Simulation summary

DFT (r2SCAN) predicts that UBeAl (C2/m) (no spin) has an E_f of 0.01 eV/atom.

r2SCAN+D3 predicts that H3P2OBr3 (Cm) has a theoretical density of 2.85 g/cm^3.

r2SCAN+rVV10 gives Th2P2Te (P-3m1) a theoretical density of 7.43 g/cm^3, a formation energy with respect to competing phases of 138 meV atom⁻¹ and a cohesive energy of 5.90 eV/atom.

DFT (r2SCAN) gives EuAuGe (R32) a net magnetic moment μ of 2.28 Bohr magnetons per atom.

hybrid DFT (HSE06) gives UZrN2 (R-3m) an E_f of -1.79 eV/atom.

DFT (PBE) gives MgTi2Co4Be (P4/mmm) a cell volume per atom of 12.0 A^3/atom.

DFT (r2SCAN) gives Be2AlSbO6 (C2) an E_f of -2.46 eV/atom.

DFT (r2SCAN) gives Li9BN4 (P2/m) a cell volume per atom of 9.6 A^3/atom.

DFT (r2SCAN) gives GaZrTe (I4/mmm) a shear modulus of elasticity of 59 GPa and an elastic modulus of 145 GPa.

HSEsol gives ordered Mg0.5Cd0.5SiAs2 (I-4) an E_f of -0.30 eV/atom.

hybrid DFT (HSE06) predicts that LiAuF2 (P4_2/mcm) has a calculated band gap of 1.99 eV.

DFT (r2SCAN) predicts that Li4Pt2PbSi (P-4m2) has a net magnetic moment μ of 0.00 Bohr magnetons per atom.

r2SCAN+U predicts that KCrTiF6 (P4mm) has a theoretical density of 3.05 g/cm^3 and a formation energy with respect to competing phases of 30 meV atom⁻¹.

r2SCAN+U predicts that Zn2FeO3 (Cmc21) has a largest site-resolved magnetic moment of 3.30 Bohr magnetons and a FM stabilisation energy against the most favourable competing order of -65 meV per magnetic atom.

When HfH2 (I4/mmm) is measured, the volume is 8.77 Å³/atom (diffraction). DFT (r2SCAN) gives ε-HfH2 a cell volume per atom of 8.6 A^3/atom.

DFT (r2SCAN) predicts that ZrNbZn6 (Fm-3m) has an E_f of -0.23 eV/atom.

hybrid DFT (HSE06) predicts that Cs3TaS4 (I-43m) has a net magnetic moment μ of 0.00 Bohr magnetons per atom.

r2SCAN+rVV10 gives K(HF)2(BF4) (C2/c) an E_f of -2.62 eV/atom.

hybrid DFT (HSE06) gives FeSc4Al3O12 (P-6m2) a cell volume per atom of 10.6 A^3/atom.

TASK predicts that Li4SnS4 (I-4) has a calculated Eg^dir − Eg (TASK) of 0.09 eV.

hybrid DFT (HSE06) gives NaSrLaBr6 (P3) a calculated minimum direct band gap of 5.12 eV.

r2SCAN+rVV10 predicts that Ba3SiO (Pm-3m) has a net magnetic moment μ of 0.00 Bohr magnetons per atom.

a test of r2SCAN+U's magnetic order (no splitting calculated) predicts that Ni2(PO4)F (P-1) has a mean altermagnetic spin-splitting energy calculated with the HSE06 hybrid functional of 0.000 eV.

r2SCAN+rVV10 gives CuTeSeCl (P21/c) a cell volume per atom of 24.9 A^3/atom.

DFT (PBE) gives AgPb4O4Cl (P4/n) a theoretical density of 7.19 g/cm^3, a formation energy with respect to competing phases of 16 meV atom⁻¹ and a cohesive energy of 3.81 eV/atom.

LDA against the same mixture predicts that Rb2SrHfO4 (P2/c) (compare: mixture) has a LDA decomposition energy (compound minus competing-phase mixture) of -7 meV atom⁻¹.

DFT (r2SCAN) predicts that RaSrLuTaO6 (R3) has an E_f of -3.42 eV/atom.

Experimentally, NaFeO2 (phase not stated) has a formation enthalpy of -706.1 kJ/mol (298.15 K). r2SCAN+U gives NaFeO2 (I-4m2) an E_f of -1.71 eV/atom.

r2SCAN+U gives Rb4Mn3F11 (P4/mmm) a cell volume per atom of 16.6 A^3/atom.

r2SCAN+rVV10 predicts that Ba2Ca (P-3m1) has an E_f of 0.04 eV/atom.

DFT (PBE) gives Zr4Nb5Ga (P4mm) a shear modulus of elasticity of 24 GPa and an elastic modulus of 67 GPa.

When ScH2 (Fm-3m) is measured, the density is 2.851 g/cm³ (CaF2 type, 298 K). DFT (r2SCAN) gives fluorite-type ScH2 (Fm-3m) a theoretical density of 2.89 g/cm^3, a formation energy with respect to competing phases of -33 meV atom⁻¹, a cohesive energy of 3.65 eV/atom and a total DOS at the Fermi energy of 0.22 per eV per atom.